DFT results

According to DFT-PBEsol, ZnBeGe₂N₄ [I4̄, no. 82] (1.5 GPa) has a lowest ω_opt(Γ) (< 0 if imaginary) of 198.3 1/cm, an average high-frequency dielectric constant of 5.739, a long-wavelength index of refraction (isotropic average) of 2.396 and a refractive index difference ne − no of 0.030.
At the DFT-r2SCAN level, Ge₆SiC [R3m, no. 160] (under uniaxial strain of +1% in the [0001] direction, other dimensions fixed) (remark: without LO-TO splitting) shows an ω_max(Γ) of 728 1/cm.
According to PET-OMat-S (machine-learned potential), OsPdP [F-43m] (on the lattice of OsPdAs) has a lowest ω_opt(Γ) (< 0 if imaginary) of 162.4 1/cm.
According to DFT-HSE06, Al₄Cu₂PtIr [P3m1, no. 156] has a mean atomic volume of 14.7 Å³ per atom.
According to WC, Al₃PdZr₂ [R3̄m, no. 166] has a calculated VBM–CBM gap of 0.00 eV.
According to DFT-PBEsol, InNb₃ [Cmmm, no. 65] has a mean atomic volume of 18.4 Å³ per atom. Measurements on InNb3 (Pm-3n) find a volume of 18.64 Å³/atom (diffraction).
According to PBEsol+DMFT, TiAuAl [P-6m2] has a calculated VBM–CBM gap of 0.00 eV.
According to HISS+SOC, Hg₅CdS₂Se₄ [P1, no. 1] has a calculated VBM–CBM gap of 0.54 eV.
At the OFR2 level, Mo (molybdenum) shows a DOS within ~0.4 eV of EF of 0.654 states/eV per atom.
At the DFT-r2SCAN level, ScZrPd6 [P4/mmm] shows a phonon contribution to the basal-plane electrical resistivity at room temperature of 6.705 uOhm cm, an e-ph resistivity at room temperature (I ∥ c) of 8.423 uOhm cm, an electron-phonon coupling parameter of 0.081 and an average distance an electron travels between collisions at room temperature of 39.40 nm.
According to DFT-r2SCAN, Zn₃Cd₃S₂Se₄ [P3m1, no. 156] (uniaxially strained by +0.8% along [11̄00]) has a mean atomic volume of 24.7 Å³ per atom.
According to DFT-PBEsol, HgP2 [Pna21] (+1.5% uniaxial strain along [001], other dimensions held) (remark: without LO-TO splitting) has an ω_max(Γ) of 450 1/cm.